Calculated properties

Q: What does DFT (PBEsol) give for SrAuAg (P-1)?
A: The lattice constant a is 4.722 Å, the lattice constant b is 5.959 Å, the lattice constant c is 6.078 Å, the density is 9.030 g/cm³, the mean distance to the nearest neighbour is 2.914 Å and the mean distance from Ag to its 10 nearest neighbours is 3.141 Å.

Q: What does HSE06 hybrid DFT give for B3P2Sb (P-4m2)?
A: The calculated smallest direct gap is 0.796 eV.

Task: estimate the SevenNet-l3i5 (machine-learned potential) result for full-Heusler Co₂FeAl (uniaxial strain ε = -3.6% along [001]).
Answer: volume 12 Å³/atom

Task: estimate the r2SCAN meta-GGA result for CsRbK4Te2H2 (I4/mmm) (-4.5% uniaxial strain along [110]).
Answer: mean electronic relative permittivity 3.656 and long-wavelength refractive index (mean over directions) 1.912

Task: estimate the r2SCAN meta-GGA result for Zn₂GeTe₄ (I-42m) (ε = +1.5% along [100], all other strain components zero).
Answer: energy relative to the unstrained cell 1.035 meV/atom and uniaxial stress, positive in tension 0.705 GPa

Task: estimate the r2SCAN meta-GGA result for TaNb3V4Al4 (Pmm2).
Answer: density of states within about 0.4 eV of the Fermi level 0.807 states/eV per atom

Task: estimate the DFT (PBEsol) result for VMo₂CrO₆ (R3) (remark: without LO-TO splitting).
Answer: highest zone-center phonon frequency 692 cm-1

Task: estimate the rVV10 result for Ti2HgI2Br2 (C2/m) (remark: doubtful: it includes the strain energy of another functional's geometry).
Answer: energy of mixing from Ti2HgBr4 and Ti2HgI4 in the C2/m structure -6.542 meV/atom

Task: estimate the r2SCAN+rVV10 result for wurtzite SiC (-1.5% equibiaxial strain in (11-20)).
Answer: volume 10 Å³/atom
Experiment gives unstrained SiC (P63mc) a volume of 10.34 Å³/atom (diffraction).

Q: What does HSE03 give for BaHgAsH (P4/nmm) (biaxially strained by -1.5% in the (001) plane, cell otherwise fixed) (remark: doubtful: it relaxed to a cell whose proportions differ from the given one's by over 8%)?
A: The density of states within about 0.2 eV of the Fermi level is 0.065 states/eV per atom, the energy relative to the unstrained cell is 3.668 meV/atom and the mean in-plane stress, positive in tension is -1.778 GPa.

Task: estimate the DFT (PBEsol) result for V5Co (Cmmm).
Answer: elastic Debye temperature 437.9 K

Q: What does HISS give for AgHfVO₅ (C2/c) (remark: doubtful)?
A: The mean electron effective mass is 1.14 m_e.

Task: estimate the ωB97X result for TiSnSe4 (P2221).
Answer: calculated smallest direct gap 6.456 eV

Q: What does r2SCAN meta-GGA give for Mg₂Cd₅Te₇ (R3m)?
A: The formation energy is -0.7 eV/atom.

Task: estimate the GLLB-SC result for HfZrO₄ (Cmmm) (at a pressure of 12 GPa).
Answer: calculated smallest direct gap 6.908 eV

Q: What does GFN1-xTB (tight binding) give for In₄N₃As (Pm)?
A: The volume is 19 Å³/atom.